Calculated properties

When Ru2IrNi2Al5 [P4mm] is calculated with r²SCAN, the formation energy is -0.78 eV per atom.
We ran PET-MAD-S 1.6 (machine-learned potential) on CaHAs [Pnma] and found that its bulk modulus is 45 GPa.
We ran evGW0@r2SCAN on bismuth niobium oxide (BiNbO4) [P2/c, no. 13] (on the lattice of InNbO4) and found that its computed band gap is 3.28 eV. In the lab, unstrained BiNbO4 (phase not stated) shows a band gap of 3.5 eV.
We ran GGA-PBEsol on intermetallic La3RuZn2 [P4/mmm, no. 123] (-0.8% biaxial strain in the (001) plane) and found that its lowest optical phonon at the zone centre (negative if imaginary) is 43.59 cm⁻¹.
When As2In3N [P3m1, no. 156] (+3% uniaxial strain along [0001]) is calculated with v2-sregTM, the density of states within about 0.2 eV of the Fermi level is 0.142 states/eV per atom.
When C4Si3Ti [P-4m2, no. 115] is calculated with GGA-PBEsol, the bulk modulus is 205 GPa.
We ran DD-r2SCANH on chalcopyrite AgGaS2 [I-42d] (-3% biaxial strain in the (001) plane) and found that its computed smallest direct gap is 2.601 eV. Measurements on unstrained AgGaS2 (I-42d) find a band gap of 2.64 eV (optical absorption edge).
When CNNb2Ta2 [P3m1, no. 156] (+1% biaxial strain in the (0001) plane) is calculated with optB86b-vdW, the density of states within about 0.2 eV of the Fermi level is 0.392 states/eV per atom, the energy relative to the unstrained cell is 3.669 meV/atom and the mean in-plane stress, positive in tension is 4.476 GPa.
When 2H-WS2 [P63/mmc] (+2.4% shear strain between [0001] and [11-20]) is calculated with PBEsol on HSE06 bands + spin-orbit coupling, the electron mobility at 300 K (mean over directions) is 216.2 cm²/(V s) and the hole mobility at 300 K (mean over directions) is 886.3 cm²/(V s).
When Ag3BiS4 [I-42m] is calculated with MS1, the computed band gap is 0.00 eV.
When beryllium zinc telluride (BeZnTe2) [Pmn21, no. 31] (-2.4% uniaxial strain along [001]) is calculated with WC, the computed smallest direct gap is 1.996 eV.
We ran GGA-PBEsol on AlPS3Se [P1, no. 1] (+1.6% biaxial strain in the (001) plane, other dimensions held) and found that its energy relative to the unstrained cell is 1.568 meV/atom and its mean in-plane stress, positive in tension is 0.658 GPa.